Within LDA, orthorhombic InPdHf [Cmcm] is found to have a density of states within about 0.2 eV of the Fermi level of 0.586 states/eV per atom.
Within PBEsol, KAgBr2 [P4/nmm] is found to have an elastic constant C11 of 0.85 GPa, an elastic constant C12 of 42.33 GPa, an elastic constant C13 of 11.50 GPa, an elastic constant C33 of 32.06 GPa and an elastic constant C44 of -1.50 GPa.
K3Na3Sb2AsH3 [R3] was studied in SOGGA (remark: doubtful: it includes the strain energy of another functional's geometry), where its energy of mixing from KNaSbH and KNaAsH in the P3m1 structure equals 2.004 meV/atom.
trigonal SnFe$_5$ [P$\bar{3}$m1] was studied in optB88-vdW, where its formation energy equals 0.06 eV per atom.
Within PBEsol, Bi2O2S [P-3m1] (+2% biaxial strain in the (0001) plane) is found to have a calculated smallest direct gap of 1.866 eV.
ScInPbCl6 [P312] was studied in HSE06, where its density equals 3.220 g/cm³, its mean distance to the nearest neighbour equals 2.631 Å, its lattice constant a equals 7.127 Å, its lattice constant c equals 6.795 Å and its mean distance from the Cl site to its first shell of neighbours equals 2.503 Å.
Experiment gives BeTe (zinc blende, F-43m) at ambient pressure a smallest direct gap of 4.1 eV (300 K, optical reflection). Within r2SCAN, tetragonal BeTe (beryllium telluride) [P4$_2$/mnm] (under 2 GPa pressure) is found to have a calculated smallest direct gap of 2.492 eV.
rhombohedral TiAg$_3$LiSe$_3$S [R3m] was studied in LDA (remark: doubtful: it includes the strain energy of another functional's geometry), where its energy of mixing from LiAg3TiSe4 and LiAg3TiS4 in the P-43m structure equals -1.484 meV/atom.
orthorhombic Cd$_3$Sr$_2$O$_5$ [Immm] was studied in PBEsol, where its volume equals 15.0 Å³ per atom.
tetragonal CoCeGe$_3$ [I4mm] (uniaxial [100] strain of +0.5%) was studied in PET-OMat-S (machine-learned potential), where its lowest optical phonon at the zone centre (negative if imaginary) equals 95.22 cm⁻¹.
trigonal Ru$_4$S$_3$OCl$_4$ [P3m1] was studied in rVV10, where its lowest optical phonon at the zone centre (negative if imaginary) equals 41.58 cm⁻¹.
rhombohedral La$_2$O$_3$ (lanthana) [R$\bar{3}$c] was studied in r2SCAN+rVV10, where its energy relative to the P-3m1 structure equals 62.98 meV/atom.
Within LDA, tetragonal La$_2$PTe [P4/mmm] is found to have a lowest optical phonon at the zone centre (negative if imaginary) of 65.89 cm⁻¹.
TlNbO4 [P2/c] was studied in vdW-DF2, where its lowest optical phonon at the zone centre (negative if imaginary) equals 76.86 cm⁻¹.
When NbCuO3 (C2/m) is measured, a = 9.499, b = 8.439, c = 6.768 Å (powder X-ray diffraction, on the paper's own axes). monoclinic NbCuO$_3$ [C2/m] (+1% biaxial strain parallel to (001)) was studied in HSE06, where its lattice constant a equals 9.658 Å, its lattice constant b equals 8.634 Å, its lattice constant c equals 6.849 Å, its density equals 4.759 g/cm³, its mean distance to the nearest neighbour equals 1.839 Å and its shortest distance from Nb to its first shell of neighbours equals 1.771 Å.
monoclinic Sn$_5$SiAs$_6$ [Cm] was studied in r2SCAN+D3(BJ), where its volume equals 27.1 Å³ per atom.
Within PBEsol, orthorhombic Na$_4$BrCl$_3$ [Amm2] is found to have a volume of 32.1 Å³ per atom.
Within AM05, tetragonal Ag$_2$RuZr [P4/mmm] is found to have a density of states within about 0.2 eV of the Fermi level of 0.145 states/eV per atom.
Within DD-r2SCANH, monoclinic Al$_2$InSe$_3$ [C2/m] (constrained to the InAl$_2$Te$_3$ lattice) is found to have a calculated smallest direct gap of 2.406 eV.
Within HSE06, orthorhombic AlCoRu [Cmcm] (+0.8% biaxial strain parallel to (001)) is found to have a density of states within about 0.2 eV of the Fermi level of 0.280 states/eV per atom, a spin polarisation near the Fermi level of -10.78 %, a largest spin moment on one atom of 2.305 μB, an energy relative to the unstrained cell of 1.814 meV/atom and a mean in-plane stress, positive in tension of 2.867 GPa.
tetragonal Ag$_2$TeI$_4$ [I4/m] was studied in MACE-MPA-0 (machine-learned potential), where its elastic constant C44 equals 4.43 GPa, its Poisson's ratio (Hill average) equals 0.143, its longitudinal speed of sound in a polycrystal equals 1.494 km/s, its transverse speed of sound in a polycrystal equals 0.964 km/s and its elastic Debye temperature equals 91.85 K.
Within r2SCAN, hexagonal Al$_3$MnTiZr$_2$ [P6mm] (remark: doubtful) is found to have a density of states within about 0.4 eV of the Fermi level of 0.549 states/eV per atom, a spin polarisation near the Fermi level of 25.26 %, a highest zone-centre vibration of the computed cell of 463.0 cm⁻¹ and a largest spin moment on one atom of 3.486 μB.
Sn4GeSi3 [R3m] was studied in PET-OMat-S (machine-learned potential) (remark: without LO-TO splitting), where its highest zone-center phonon equals 434 cm⁻¹.
monoclinic Cu$_2$FeCd$_3$O$_6$ [C2/m] was studied in r2SCAN, where its density of states within about 0.4 eV of the Fermi level equals 0.153 states/eV per atom, its spin polarisation near the Fermi level equals -8.31 % and its largest spin moment on one atom equals 2.935 μB.
Within LDA, LiIrSe2 [R-3m] (+3% equibiaxial strain in (11-20), other strain components zero) is found to have an energy relative to the unstrained cell of 12.91 meV/atom and a mean in-plane stress, positive in tension of 3.678 GPa.
Within PBEsol, tetragonal Cd$_5$ZnNi$_4$Pd$_2$ [I4/mmm] (under 4.5 GPa pressure) is found to have a calculated band gap of 0.00 eV.
Cs2NiF5 [P4/mmm] (-1.2% uniaxial strain along [001]) was studied in HSE06, where its volume equals 21.4 Å³ per atom.
rhombohedral KClF$_6$ [R$\bar{3}$] (uniaxial [11$\bar{2}$0] strain of +2.25%) was studied in r2SCAN, where its lowest optical phonon at the zone centre (negative if imaginary) equals 59.94 cm⁻¹, its mean electronic relative permittivity equals 2.454 and its long-wavelength refractive index (mean over directions) equals 1.567.
Within r2SCAN, tetragonal CdZnHf$_{10}$ [I4/mmm] is found to have a volume of 21.5 Å³ per atom.
Within PBEsol, CdZn5S4Se2 [P3m1] is found to have a static dielectric constant of 9.6.
Within MACE-MPA-0 (machine-learned potential), WTaNbRu3 [P4mm] (remark: without LO-TO splitting) is found to have a highest zone-center phonon of 180 cm⁻¹.
Within PBEsol, rhombohedral NbY$_6$Se$_{12}$ [R$\bar{3}$] is found to have a formation energy of -1.53 eV per atom.